- B1 Co4 Y1 (space group P6/mmm): LAK electronic density of states near the Fermi level (within about 0.4 eV) 0.712 states/eV per atom, spin polarization near EF -54.26 %, maximum atom-resolved spin moment 2.001 μ_B; vs expt.: ordered moment = 1.6 μB (powder, for Co, neutron diffraction)
- SrTi3O6 (space group P4/mmm): PBE+U net spin moment 0.20 Bohr magnetons per atom
- MoZrCN (space group P4/mmm), on the lattice of HfZrCN: r2SCAN meta-GGA bulk modulus K 202 GPa
- Ba2 O6 Sc1 Ta1 (space group P4/mmm): r2SCAN meta-GGA computed band gap 1.50 eV; vs expt.: Ba2 O6 Sc1 Ta1 (Fm-3m): band gap = 4.66 eV (powder, diffuse reflectance)
- Al3 Fe1 Sc2 (space group R-3m), in the Lu2FeAl3 lattice: DFT (PBE) net spin moment 0.28 Bohr magnetons per atom
- Ga1 In1 S2 (space group P-6m2), ε_[0001] = +3%, uniaxial: HSE06@PBE computed min. direct gap 2.020 eV
- As1 Ga5 N2 P2 (space group Cm): DFT (PBE) E_form -0.25 eV/atom
- Ga1 In1 N2 (space group P3m1), ε_[1-100] = -1.2%, uniaxial: DFT (PBE) average Poisson strain 0.319 %
- C5 Ta1 Ti4 (space group R-3m), -1.5% isotropic strain within the (0001) plane: DFT (PBEsol) perpendicular strain ε⊥ along the (0001) normal 0.883 %
- Ga5 Pb3 (space group C222): MS2 electronic density of states near the Fermi level (within about 0.2 eV) 0.448 states/eV per atom
- K1 Nb1 O3 (space group P4mm): MS2 E_form -2.55 eV/atom; vs expt.: K1 Nb1 O3 (orthorhombic perovskite, Amm2): formation enthalpy = -1336 kJ/mol (powder, 298 K, oxide melt solution calorimetry with thermochemical cycle)
- 4H-ZnS (space group P63mc), -2.25% biaxial strain in the (0001) plane, other dimensions held: Stillinger-Weber (force field) (remark: without LO-TO splitting) ω_max(Γ) 496 cm⁻¹; vs expt.: unstrained ZnS (F-43m): highest zone-centre phonon = 277 cm⁻¹ (Raman scattering at room temperature)
- perovskite Ti3AlC: r2SCAN meta-GGA (remark: doubtful: it includes the strain energy of another functional's geometry) E_form -0.69 eV/atom
- Re1 S3 Se1 W1, sheet, +1.5% in-plane uniaxial strain perpendicular to the shortest lattice vector: MACE-MPA-0 (machine-learned potential) energy difference ΔE with respect to the unstrained lattice 2.153 meV atom⁻¹, 2D uniaxial stress σ (positive in tension) 1.530 N/m
- P2Se3, sheet, -1% uniaxial strain in its plane, at right angles to a shortest lattice vector: HSEsol ionization potential (IP) 5.99 eV
- La4LiGaO8 (space group C2/m): DFT (PBEsol) atomic volume 13.1 Å³ per atom
- YNi2Si2 (space group I4/mmm), at 6 GPa: DFT (PBEsol) atomic volume 14.0 Å³ per atom; vs expt.: YNi2Si2 (I4/mmm) at ambient pressure: volume = 14.97 Å³/atom (diffraction)
- Ge2 Ni3 Ru1 Si2 (space group Pm), -3% isotropic strain within the (001) plane: DFT (PBEsol) atomic volume 12.5 Å³ per atom
- Al1 Ga1 N2 (space group P3m1): GW (G₀W₀@PBE) computed band gap 4.12 eV
- Cr3As2O8 (space group P21/c): PBE+U net spin moment 0.31 Bohr magnetons per atom
- B2 TiRu (space group Pm-3m), +2.4% biaxial strain in the (111) plane: DFT (PBE) lattice constant a 3.109 angstrom, mass per unit volume 8.241 g cm⁻³, average nearest-neighbor distance ⟨dNN⟩ 2.611 angstrom, smallest first-neighbour distance of ruthenium 2.611 angstrom, longest center-to-vertex distance in the Ru coordination polyhedron 2.719 angstrom, perpendicular strain ε⊥ along the (111) normal -2.139 %; vs expt.: unstrained TiRu (CsCl type, Pm-3m): a = 3.06 Å
- Cl1 P1 Sb2 (space group P3m1), external pressure of 1.5 GPa: PW91 (remark: doubtful) electronic density of states near the Fermi level (within about 0.4 eV) 0.339 states/eV per atom
- B1 La1 Ni2 O6 (space group R32): DFT (PBE) lattice constant a 4.927 angstrom, unit-cell parameter c 14.78 angstrom, mass per unit volume 5.822 g cm⁻³, average nearest-neighbor distance ⟨dNN⟩ 1.766 angstrom
- bcc In: r2SCAN meta-GGA electronic density of states near the Fermi level (within about 0.4 eV) 0.454 states/eV per atom
- Se4 Sn1 V1, sheet, +2% uniaxial strain along the shortest lattice vector, other dimensions fixed: DFT (PBEsol) average nearest-neighbor distance ⟨dNN⟩ 2.527 angstrom, z_max − z_min of the atomic positions 3.095 angstrom, smallest first-neighbour distance of selenium 2.469 angstrom, longest center-to-vertex distance in the Se coordination polyhedron 2.719 angstrom
- Mn1 Mo1 P2 (space group P-3m1): DFT (PBE) electronic density of states near the Fermi level (within about 0.2 eV) 0.527 states/eV per atom, average vF 3.736 10⁵ m/s, spin polarization near EF 0.49 %, maximum atom-resolved spin moment 1.765 μ_B
- Br2 Ni1, sheet: DFT (PBE) (remark: without LO-TO splitting) ω_max(Γ) 206 cm⁻¹
- Cl1 O1 V1, sheet, strained +1% along both in-plane axes: r²SCAN+rVV10 net spin moment 0.67 Bohr magnetons per atom
- cubic InP (space group F-43m), -2% isotropic strain within the (001) plane: DFT-LDA (remark: without LO-TO splitting) ω_max(Γ) 318 cm⁻¹; vs expt.: InP (F-43m): highest zone-centre phonon = 304 cm⁻¹ (at room temperature, by Raman scattering, on a single crystal)
- Fe4Co3 (space group R3), at 2.5 GPa: MEAM (force field) atomic volume 11.4 Å³ per atom
- GaSc4N5 (space group I4/m): DFT (PBEsol) atomic volume 10.9 Å³ per atom
- rutile MnF2 (space group P42/mnm), +3.6% isotropic strain within the (001) plane: PW91 (remark: not the ground state) atomic volume 13.8 Å³ per atom; vs expt.: unstrained MnF2 (P42/mnm): volume = 13.10 Å³/atom (diffraction)